First-principles data

PET-OMAD-S (machine-learned potential) predicts that Mo3InTe3 [P63/m] (remark: without LO-TO splitting) has a highest optical phonon frequency at Γ of 267 cm^-1.
DFT-PBEsol predicts that Ba2LaCu2BiO7 [Pmm2] has a formation energy of -2.01 eV per atom.
DFT-PBE predicts that rock-salt zinc oxide (+4.5% biaxial strain in the (001) plane, other dimensions held) has an energy difference ΔE with respect to the unstrained lattice of 37.70 meV per atom and a direction-averaged in-plane stress σ_ip (positive for tension) of 11.84 GPa.
DFT-PBE gives an atomically thin sheet of molybdenum rhenium sulfide (MoReS4) (-1.6% biaxial strain in its plane) a mean NN distance of 2.393 Å, a separation of the outermost nuclei along the surface normal of 3.329 Å, a shortest bond length from Mo to its first coordination sphere of 2.407 Å and a maximum first-shell bond length around molybdenum of 2.455 Å.
vdW-DF-cx predicts that indium aluminum oxide (InAlO3) [R-3c] has a directionally averaged hole effective mass (harmonic mean) of 1.781 m₀.
DFT-PBEsol predicts that hafnium tin oxide (HfSn3O8) [Pmmm] (at 4.5 GPa) has a calculated minimum direct energy gap of 1.194 eV.
DFT-PBEsol predicts that copper zinc oxide (Cu2ZnO4) [I41/amd] (-1.5% biaxial strain in the (100) plane) has a volume of 10.7 Å³ per atom.
PET-MAD-S 1.6+D3(BJ) (machine-learned potential) predicts that Bi3SbTe6 [R3m] (-1% biaxial strain in the (0001) plane) has a volume of 34.1 Å³ per atom.
rev-vdW-DF2 predicts that tungsten molybdenum oxide (WMoO6) [Amm2] has a volume of 12.7 Å³ per atom.
r2SCAN+rVV10 predicts that SnCd3Se2Te2 [Pm] has a density of electronic states g(E) within roughly 0.2 eV on either side of the Fermi level of 0.183 states/eV per atom.
DFT (LDA) gives zirconium monochloride [R-3m] a calculated bandgap of 0.00 eV.
PBE+D3(BJ)-ATM gives silicon carbide [I-4m2] (-1% biaxial strain in the (001) plane) a density of electronic states g(E) within roughly 0.2 eV on either side of the Fermi level of 0.193 states/eV per atom and a direction-averaged in-plane stress σ_ip (positive for tension) of -2.820 GPa.
PBE+D3 gives AgI [Fm-3m] a ν_VRH of 0.362, a longitudinal wave velocity of the polycrystalline aggregate of 2.816 km s⁻¹, a polycrystalline shear wave velocity of 1.311 km s⁻¹ and a Debye temperature Θ_D from the average sound velocity of 145.0 K. Measurements on AgI (phase not stated) find a longitudinal speed of sound of 2.29 km/s (298 K), a transverse speed of sound of 0.88 km/s (298 K) and a Debye temperature of 134 K. Measurements on AgI (wurtzite, P63mc) find a Poisson's ratio of 0.413 (298 K, Hill average of measured single-crystal constants, ultrasonic pulse).
RPBE predicts that niobium molybdenum nitride (NbMoN2) [P63/mmc] (+1.5% biaxial strain in the (0001) plane) has a density of electronic states g(E) within roughly 0.2 eV on either side of the Fermi level of 0.356 states/eV per atom.
PBE+U gives manganese lead oxide (Mn6PbO8) [Fm-3m] a formation energy of -1.65 eV per atom.
DFT-PBEsol gives titanium vanadium niobium sulfide (TiV2NbS8) [Pm] a density of electronic states g(E) within roughly 0.4 eV on either side of the Fermi level of 0.522 states/eV per atom and a DOS spin polarization near E_F of 15.30 %.
DFT-PBEsol gives barium silver oxide (BaAg2O2) [I41/amd] a volume of 18.2 Å³ per atom.
PET-OMat-S (machine-learned potential) predicts that cubic cesium lead bromide [Pm-3m] (-1% biaxial strain in the (111) plane) has an energy difference ΔE with respect to the unstrained lattice of 0.538 meV per atom and a direction-averaged in-plane stress σ_ip (positive for tension) of -0.195 GPa.
DFT-PBE predicts that TaPbSe2 [P-6m2] (at 4 GPa) has a volume of 23.6 Å³ per atom. In the lab, TaPbSe2 (P-6m2) at ambient pressure shows a volume of 23.96 Å³/atom (diffraction).
PBE+U predicts that lanthanum iron titanium oxide (LaFeTi2O6) [I-42m] (on the lattice of LaFeSc2O6) has a net spin moment of 0.36 μB/atom.
PET-OMat-S (machine-learned potential) gives BaNiOSe [Cmcm] a bulk modulus of 47 GPa.
HSE06@PBE gives hafnium zirconium oxide (Hf3ZrO8) [P-4m2] (+1.6% biaxial strain in the (110) plane) a calculated bandgap of 6.39 eV.
vdW-DF-cx predicts that La3Si2N3O4 [Immm] (+2.25% biaxial strain in the (001) plane, other dimensions held) has a calculated minimum direct energy gap of 1.635 eV.
DFT (LDA) predicts that strontium cobalt vanadium oxide (Sr2CoVO6) [P4/mmm] has a net spin moment of 0.18 μB/atom.